DFT results

r2SCAN+DMFT at 600 K with a U on the anions gives monoclinic divanadium trioxide (double counting: following, bands: r2scan, kelvin: 600, wavelength: 633) (remark: as a metal, which may be false) a PM-phase bandgap Eg in the DMFT calculation of optical spectra of 0.0 eV, a DMFT-calculated reflectivity R at λ = 633 nm of 12 %, an optical absorption coefficient α at λ = 633 nm (DMFT) of 11.7 per μm, a DMFT optical conductivity integrated up to 0.5 eV, normalized to the band-structure value of 18 %, a DMFT-calculated solar-weighted absorptance of the optically smooth metal of 83 % and a visible light transmittance of a 10 nm metal film (DMFT) of 79 %. In experiments on V2O3 (monoclinic, antiferromagnetic insulator, C2/c), the band gap is 0.75 eV (single crystal, optical conductivity).